Calculated properties

Experiment gives BP (F-43m) a = 4.54 Å (zincblende, 298 K) and a density of 2.97 g/cm³ (cubic, theoretical density). Within DFT-PBEsol, zinc-blende BP (F-43m) is found to have a unit-cell edge length a of 4.521 angstrom, a density ρ of 3.004 g cm⁻³ and a mean NN distance of 1.957 angstrom.

In the lab, Fe0.5Pd0.5 (alloy, Fm-3m) shows a saturation moment per atom of 1.586 μB. FePd (Pm-3m, #221) was studied in DFT (r2SCAN) (remark: not the ground state), where its magnetization M equals 1.77 μ_B/atom.

O₅Ta₂ (Pmmn, #59) ((001)-plane biaxial strain: +1.5%) was studied in PET-OMat-S (machine-learned potential), where its elastic strain energy equals 10.32 meV atom⁻¹ and its half-trace of the in-plane stress tensor (compression negative) equals 7.603 GPa.

Within DFT-PBE, WHfS3Se (P3m1) (remark: doubtful: it includes the strain energy of another functional's geometry) is found to have a ΔEf of -0.93 eV per atom.

SrHfO3 (P4mm) was studied in CHGNet 0.3.0 (machine-learned potential) (remark: doubtful; without LO-TO splitting), where its ω_max(Γ) equals 559 1/cm.

Within DFT (LDA), CoMnNi (P3m1, #156) ((0001)-plane biaxial strain: +3%, cell clamped out of plane) (remark: doubtful) is found to have a magnetization M of 0.00 μ_B/atom.

Within DFT (r2SCAN), a sheet of O₅V₂ is found to have a valence band maximum below the vacuum level of 9.19 eV.

Within PET-OMat-S (machine-learned potential), C₃NbTa₂ (Immm, #71) (under +3.6% shear between [100] and [010]) is found to have an elastic strain energy of 6.176 meV atom⁻¹ and a shearing stress of 5.002 GPa.

Ruddlesden-Popper Sr2SnO4 (I4/mmm) was studied in rigid-ion Morse (force field), where its V/N equals 15.0 A^3/atom.

Within DFT-PBEsol, Cu₂O₂Pt (C2/c, #15) is found to have a V/N of 12.2 A^3/atom.

ordered In₀.₃₇₅Ga₀.₅Al₀.₁₂₅P (Pm, #6) was studied in DFT-PBEsol, where its electron effective mass m* equals 0.09 m₀.

Al₂GaNP₂ (Imm2, #44) was studied in DFT-PBE, where its ΔEf equals -0.57 eV per atom.

CGe₃ (P-4m2, #115) was studied in DFT-PBE, where its elastic stiffness constant C33 equals 168.8 GPa, its elastic stiffness constant C44 equals 79.02 GPa, its Poisson's ratio (Hill) equals 0.223, its hardness (Vickers, empirical estimate) equals 9.450 GPa, its longitudinal wave velocity of the polycrystalline aggregate equals 5.689 km s⁻¹ and its transverse sound velocity vt of the polycrystalline aggregate equals 3.397 km s⁻¹.

When Mo (Im-3m) is measured, a = 3.147 Å (body-centred cubic) and the density is 10.2 g/cm³ (bcc, 298 K). Mo (Im-3m, #229) was studied in DFT-PBE, where its unit-cell edge length a equals 3.162 angstrom, its density ρ equals 10.07 g cm⁻³ and its mean NN distance equals 2.739 angstrom.

Within SevenNet-l3i5 (machine-learned potential), Li2HOI (Pnma) (remark: without LO-TO splitting) is found to have an ω_max(Γ) of 3547 1/cm.

Within DFT-PBE, ordered Si₀.₅Ge₀.₅ (P2₁/m, #11) is found to have a unit-cell edge length a of 5.599 angstrom, a length of lattice vector b of 3.973 angstrom, a unit cell dimension c of 7.944 angstrom, a density ρ of 3.785 g cm⁻³, a mean NN distance of 2.398 angstrom and a β (conventional cell) of 90.07 °.

ordered In₀.₂₅Ga₀.₂₅Al₀.₅Sb (P-4m2, #115) (under uniaxial strain of -1% in the [110] direction) was studied in PBE+D3(BJ) (remark: doubtful: the gap is so narrow that the bands may be inverted), where its electron effective mass m* equals 0.03 m₀.

O₃PbZr (Pnma, #62) was studied in SevenNet-l3i5 (machine-learned potential), where its ΔEf equals -2.43 eV per atom.

GaSe₄Tl₂Y (P2/m, #10) was studied in PET-OMat-S (machine-learned potential), where its isotropic shear modulus μ (Hill approximation) equals 14.59 GPa and its aggregate Young's modulus Y (VRH) equals 38.85 GPa.

Measurements on Sb2Se3 (Pnma) find an electron mass of 2.2 m_e. Sb2Se3 (Pnma) was studied in PBE+D3(BJ), where its electron effective mass m* equals 0.17 m₀.

Within DFT (LDA), Hf₂MgO₅ (Cmcm, #63) (at p = 2.5 GPa) (remark: doubtful) is found to have a directionally averaged hole effective mass (harmonic mean) of 0.996 m₀.

NaLiMg2F6 (Amm2) (-1% biaxial strain in the (100) plane) was studied in GLLB-SC, where its theoretical bandgap equals 13.01 eV.

CdI2-type S₂Si was studied in PET-OMAD-S+D3(BJ) (machine-learned potential), where its energy relative to the Ibam phase equals -58.42 meV atom⁻¹.

ordered Ta₁.₅Nb₀.₅O₅ (Amm2, #38) was studied in hybrid DFT (HSE06), where its theoretical bandgap equals 4.21 eV.

CoO₂Pt delafossite (at p = 1.5 GPa) was studied in PET-MAD-S 1.6 (machine-learned potential), where its V/N equals 10.1 A^3/atom.

Within MS2, AlN₂Sb (Cm, #8) (remark: doubtful: it includes the strain energy of another functional's geometry) is found to have a ΔEf of -0.42 eV per atom.

GaNaSe₂ (P-6m2, #187) was studied in LAK (remark: doubtful: it includes the strain energy of another functional's geometry), where its ΔEf equals -0.32 eV per atom.

1T-Se₂Sn (P-3m1, #164) ((0001)-plane biaxial strain: -1.2%) was studied in PBE+D3(BJ), where its elastic strain energy equals 2.822 meV atom⁻¹ and its half-trace of the in-plane stress tensor (compression negative) equals -1.437 GPa.

In the lab, KTa0.5Nb0.5O3 (alloy) at ambient pressure shows a band gap of 3.6 eV. ordered KTa₀.₅Nb₀.₅O₃ (P4/mmm, #123) (at p = 8 GPa) was studied in HSE06@PBE, where its theoretical bandgap equals 3.57 eV.

A sheet of ordered Sn₀.₅Ge₀.₅Sb₂Te₄ was studied in HSE03, where its theoretical bandgap equals 0.70 eV.

Bi₃Sb₅ (R3m, #160) was studied in DFT (LDA), where its V/N equals 31.4 A^3/atom.

ordered In₀.₇₅Ga₀.₂₅Se (P3m1, #156) was studied in PET-OMat-S+D3(BJ) (machine-learned potential), where its bulk modulus B equals 28 GPa.